r2SCAN predicts that YPtAs-type BaPtAs has a computed VBM–CBM gap of 0.00 eV. r2SCAN+rVV10 predicts that MgZn2BeTe4 (Pc) has a net magnetization of 0.00 μB per atom. r2SCAN+U+rVV10 gives Mn2Ge3O8 (P63/mmc) a maximum local magnetic moment of 4.37 μ_B, a J_s of 0.00 T and an energy gain of the FM state over the most stable alternative spin configuration of -3 meV per magnetic atom. r2SCAN gives trigonal Ag3O (P-31m) a formation energy from the elements of -0.13 eV atom⁻¹. r2SCAN+rVV10 predicts that Mn3Br4Cl4 (C2/m) has a theoretical density of 3.74 g cm⁻³, an E_hull (compound itself excluded from the hull) of 22 meV atom⁻¹, a cohesion energy of 3.19 eV atom⁻¹ and a DOS at E_F of 0.17 per eV per atom. r2SCAN+U predicts that hexagonal barium monoferrite (P-62m) has a computed VBM–CBM gap of 3.58 eV. r2SCAN+U gives epsilon-iron sesquioxide a maximum local magnetic moment of 3.90 μ_B, a J_s of 0.00 T and an energy gain of the FM state over the most stable alternative spin configuration of -234 meV per magnetic atom. Experiment gives Fe2O3 (Pna21) an ordered moment of 3.7 μB (nanostructure, for Fe, neutron powder diffraction at 200 K) and a saturation moment per atom of 0.09378 μB (nanostructure, 5 K, SQUID magnetometry). r2SCAN gives BaCuB2O5 (C2) (remark: the magnetic order is undecided) a maximum local magnetic moment of 0.67 μ_B, a J_s of 0.10 T and an energy gain of the FM state over the most stable alternative spin configuration of 0.0 meV per magnetic atom. r2SCAN predicts that triclinic Be2GaBS5 (P1) has a net magnetization of 0.00 μB per atom. HSEsol predicts that orthorhombic ordered K1.5Na0.5S (Ibam) has a computed E_g^dir of 3.30 eV, a theoretical density of 1.88 g cm⁻³ and an E_hull (compound itself excluded from the hull) of 36 meV atom⁻¹. r2SCAN+rVV10 predicts that hexagonal BaLa2Be3Si3 (P-6m2) has a theoretical density of 4.51 g cm⁻³, an E_hull (compound itself excluded from the hull) of 71 meV atom⁻¹, a cohesion energy of 4.59 eV atom⁻¹ and a DOS at E_F of 0.35 per eV per atom. r2SCAN gives SrAu4Ga4 (I422) a net magnetization of 0.00 μB per atom. r2SCAN+rVV10 gives K3Be2ZnAs3 (P-62m) a theoretical density of 3.34 g cm⁻³, an E_hull (compound itself excluded from the hull) of 16 meV atom⁻¹ and a cohesion energy of 2.93 eV atom⁻¹. HSE06 gives K2NiF4-type C2S a computed E_g^dir of 6.94 eV. r2SCAN+U predicts that monoclinic CuMnO2 (C2/m) has a shear modulus of elasticity of 45 GPa and a Young's modulus of elasticity of 122 GPa. r2SCAN+rVV10 predicts that orthorhombic LaSc2S4 (Cmcm) has a formation energy from the elements of -2.35 eV atom⁻¹. r2SCAN+U predicts that pyrochlore Y2Mn2O7 has a computed E_g^dir of 1.79 eV. r2SCAN gives rhombohedral Na2Ba2La4O9 (R-3m) an average volume per atom of 17.1 Å³ per atom. PBE0 predicts that trigonal KSc(SO4)2 (P-3m1) has a net magnetization of 0.00 μB per atom. r2SCAN predicts that LiTaFe2H6 (Fm-3m) has a net magnetization of 0.00 μB per atom. HSE06 predicts that SbTeF (P63mc) has a computed VBM–CBM gap of 1.60 eV. r2SCAN+rVV10 gives orthorhombic CaMn3Te4 (Fdd2) an average volume per atom of 26.3 Å³ per atom. r2SCAN+U predicts that KMoO2 (R-3m) has a theoretical density of 5.03 g cm⁻³ and an E_hull (compound itself excluded from the hull) of 5 meV atom⁻¹. PBEsol gives Rb2LiAlF6 (Fm-3m) a theoretical density of 4.03 g cm⁻³. HSE06 gives Rb2Pt3Se4 (Fmmm) an average volume per atom of 28.6 Å³ per atom. r2SCAN+rVV10 gives rhombohedral NiMn2GeO6 (R3) a net magnetization of 0.40 μB per atom. r2SCAN predicts that tetragonal CsNpO4 (P4/nmm) has a net magnetization of 0.00 μB per atom. r2SCAN predicts that Rb3CuC4 (R-3m) has a formation energy from the elements of 0.22 eV atom⁻¹. r2SCAN gives rhombohedral Th2Co12Ni5 (R-3m) a theoretical density of 9.82 g cm⁻³, an E_hull (compound itself excluded from the hull) of 70 meV atom⁻¹, a cohesion energy of 4.91 eV atom⁻¹ and a DOS at E_F of 0.85 per eV per atom. r2SCAN+rVV10 predicts that tetragonal Co3Mn4S6Br2 (P-4m2) has a theoretical density of 3.91 g cm⁻³ and a cohesion energy of 4.20 eV atom⁻¹. r2SCAN+rVV10 gives TlAuS2 (P3121) a shear modulus of elasticity of 11.5 GPa and a Young's modulus of elasticity of 30.6 GPa. PBE gives monoclinic CsTlSe2 (C2/c) a formation energy from the elements of -0.66 eV atom⁻¹.